Zr(C2O4)(OH)2 (C2/c): calculated and measured properties

Volume
- calculated, r2SCAN meta-GGA: 10.18 Å³/atom
- expt.: 10.13 Å³/atom (293 K, diffraction)